Simulation summary

1. Cs2F [P-4m2]: r2SCAN+rVV10 atomic volume 59 Å³ per atom
2. Sm6Ni16Si7 [Fm-3m, no. 225]: DFT (r2SCAN) atomic volume 14 Å³ per atom
3. Zr35TiNi11BiN12 [Pmm2, no. 25]: DFT (r2SCAN) atomic volume 16 Å³ per atom
4. cubic pyrochlore Bi2Ti2O7: r2SCAN+U atomic volume 13 Å³ per atom
5. ReOsGaSi2 [I4mm, no. 107]: DFT (r2SCAN) atomic volume 13 Å³ per atom
6. TaMoN2 [P-6m2]: DFT (r2SCAN) atomic volume 10 Å³ per atom
7. LiCuGaAlS4 [I-4, no. 82]: r2SCAN+rVV10 atomic volume 19 Å³ per atom
8. Ca7Re8O32 [P-4]: DFT (r2SCAN) atomic volume 13 Å³ per atom
9. face-centered cubic Ac: DFT (r2SCAN) atomic volume 46 Å³ per atom
10. NiSnO3 [R-3]: r2SCAN+U+rVV10 atomic volume 11 Å³ per atom
11. Bi2CdGeS6 [Pmn21, no. 31]: r2SCAN+rVV10 atomic volume 25 Å³ per atom
12. Cu17ZnP9 [I-4m2, no. 119]: revTPSS atomic volume 13 Å³ per atom
13. Y5GaTe4 [R-3m, no. 166]: r2SCAN+rVV10 atomic volume 29 Å³ per atom
14. Cs2O2 [Immm, no. 71]: r2SCAN+rVV10 atomic volume 25 Å³ per atom [lab value: volume 26.11 Å³/atom (diffraction)]
15. CuCr2O4 [I41/amd]: r2SCAN+U atomic volume 10 Å³ per atom [lab value: volume 10.13 Å³/atom (295 K, diffraction)]
16. K3LiCaCl6 [R-3c, no. 167]: r2SCAN+rVV10 atomic volume 26 Å³ per atom
17. Fe3Ge [Pm-3m]: DFT (r2SCAN) atomic volume 12 Å³ per atom [lab value: Fe3Ge (P63/mmc): volume 12.21 Å³/atom (diffraction)]
18. La2SiC [Cmcm, no. 63]: DFT (r2SCAN) atomic volume 24 Å³ per atom
19. K2Nd18Te21 [P-3, no. 147]: r2SCAN+rVV10 atomic volume 33 Å³ per atom
20. MnFeAs2 [C2/m, no. 12]: DFT (r2SCAN) atomic volume 16 Å³ per atom
21. Cd16Ge15As32Te [P-4, no. 81]: HSEsol atomic volume 25 Å³ per atom
22. Mg12Be12Al3Si22P47 [P1, no. 1]: LAK atomic volume 19 Å³ per atom
23. KMg2InO4 [P2/m, no. 10]: r2SCAN+rVV10 atomic volume 12 Å³ per atom
24. Ba9Pd6O2 [R3, no. 146]: DFT (r2SCAN) atomic volume 30 Å³ per atom